Simulation summary

Sr4MgPd (F-43m) by r²SCAN (remark: the magnetic order is undecided) → net spin moment 0.1 μ_B/atom
monoclinic BeMnB3 (Cm), (20-1) surface, treated as non-magnetic by r²SCAN → E_surf 2.7 J/m²
orthorhombic W4PrSi2 (Cmmm) by r²SCAN → formation enthalpy 0.0 eV/atom
monoclinic Zr4MgN6 (C2/m) by GGA-PBEsol → shear modulus of elasticity 117 GPa, Young's modulus E 291 GPa
rhombohedral Ca3Na2Br6Cl2 (R-3m) by HSE → calculated band gap 5.9 eV
tetragonal V3Ni2Pb2AgO12 (I41/acd) by r2SCAN+U (remark: the magnetic order is undecided) → net spin moment 0.2 μ_B/atom
tetragonal In2Tc4Nb3 (I4/mmm) by GGA-PBEsol → mass density 9.91 g/cm³, E_hull (compound itself excluded from the hull) 82 meV/atom, N(EF) 0.56 per eV per atom
Ba3SrZr4O12 (Cmcm) by r²SCAN → formation enthalpy -3.6 eV/atom
triclinic SiP4SeCl2 (P-1), gap: HSE06, wavelength: 589, thickness: 500 by an independent-particle absorption spectrum (r2SCAN, shifted to HSE06's gap) → calculated offset of the absorption edge above Eg 0.00 eV, optical constant n at 589 nm 2.70, 589 nm birefringence 0.576
CsCdAlP2 (Cccm) by r2SCANh → cell volume per atom 29 Å3/atom
tetragonal InMgLa6 (P4/mmm) by r²SCAN (remark: the magnetic order is undecided) → highest magnetic moment on any atom 0.20 μB, saturation magnetic polarisation Js 0.01 T, absolute spin polarisation at the Fermi level 4 %
monoclinic Cr3Tm9Sb4O28 (P2) by r2SCAN+U → shear modulus of elasticity 107 GPa, Young's modulus E 269 GPa
triclinic BeBCN3 (P1), (0001) surface by r2SCAN+rVV10 → E_surf 0.2 J/m²
Ta10Sb5As2Te (Pm) by r2SCAN+rVV10 → shear modulus of elasticity 69 GPa, Young's modulus E 174 GPa
tetragonal CrSi2 (I4/mmm) by r²SCAN → bulk modulus B 215 GPa [experiment: CrSi2 (P6222): bulk modulus = 172 GPa (single crystal)]
tetragonal CdPdAs (I4/mmm), (001) surface by r²SCAN → WF 4.0 eV
SiC (Pnnm), carriers: holes by PBEsol, with HSE06's band energies → hole mobility along the highest-mobility axis (full matrix elements) 200 cm²/Vs, p-type weighted mobility μp(md*/m0)^(3/2) 380 cm²/Vs, hole transport lifetime τtr 93 fs, absolute value of the Seebeck coefficient S at p = 10¹⁸ cm⁻³ (p-type, same model) 530 μV/K, percentage of hole resistivity due to acoustic phonon scattering (rounded to the nearest 5%) 30 %, m*_DOS,h (HSE06 bands) 1.93 m_e
rhombohedral ordered GeTe0.75S0.25 (R-3m) by r2SCAN+rVV10 → cell volume per atom 27 Å3/atom
tetragonal InBa4Sb3O12 (P4/mmm) by r2SCAN+rVV10 → net spin moment 0.0 μ_B/atom
LiSrSb (Pnma), carriers: electrons by HSE → minimum same-k energy spacing from the lowest conduction band to the next near the conduction band minimum in HSE06 0.00 eV, smallest HSE06 direct gap between the first and second conduction bands near the band edge (up to 5 eV) 0.00 eV, limited electron density-of-states effective mass (HSE06) 0.58 m_e
orthorhombic Li2B (Cmcm), (021) surface by r2SCAN+rVV10 → WF 2.7 eV
Pb2TeF2 (I4/mmm), (102) surface by r²SCAN → E_surf 0.2 J/m²
Tl4CaTe3 (I4/mcm), temperature: 300, bands: hse06, carriers: holes, doping: 19 by strained cells' levels (r2SCAN, without spin-orbit coupling) → deformation potential E_def of the valence band 3.3 eV
trigonal NbTaCd2O6 (P3), wavelength: 589 by HSE → index of refraction at λ = 589 nm (HSE06) 2.12, HSE06 birefringence at 589 nm 0.162